Computed values

[HSE] monoclinic SnSi2Ge2 in Cm: min. optical phonon freq. at Γ (imag. as negative) = 63.41 1/cm
[r²SCAN] hexagonal Y3RhIn2Al3 in P-62m: volume = 22 Å^3/atom
[HISS] triclinic Ca2Sn3Al in P1: calculated energy band gap = 0.0 eV
[LDA] tetragonal RbLiO in P4/nmm (remark: doubtful: it relaxed to a cell whose proportions differ from the given one's by over 8%): reciprocal of the direction-averaged inverse hole effective mass = 1.338 mₑ
[r²SCAN] Cu3Al3Se4S2 in Cm: density ρ = 4.358 g/cm³, mean NN distance = 2.294 Å, unit-cell parameter a = 6.705 Å, b-axis lattice constant = 11.63 Å, c-axis lattice parameter = 6.370 Å, interaxial angle β in the conventional cell = 90.08 degrees
[GGA-PBEsol] orthorhombic BaCaZnBi2 in Cmc2_1: volume = 32 Å^3/atom
[MACE-MPA-0 (machine-learned potential)] rhombohedral SrCaS2 in R-3m: volume = 26 Å^3/atom
[TM] rock-salt zirconium nitride in Fm-3m, +3% biaxial strain in the (111) plane, other dimensions held: D(E) averaged from about 0.2 eV below to about 0.2 eV above E_F = 0.354 states/eV per atom, average band velocity magnitude at E_F = 9.517 10⁵ m/s, direction-averaged ω_p = 8.306 eV, Drude ħω_p (ab-plane component) = 8.293 eV, ħω_p,c = 8.331 eV, directionally averaged resistivity–mean free path product = 7.023 10⁻¹⁶ Ω m²; vs measured: ZrN (Fm-3m): plasma energy 8.08 eV (film, Drude-Lorentz fit to a published dielectric function), plasma energy 7.35 eV (film, 295 K, Drude-Lorentz fit to published optical spectra), plasma energy 8.07 eV (film, 295 K, Drude-Lorentz fit to published optical spectra)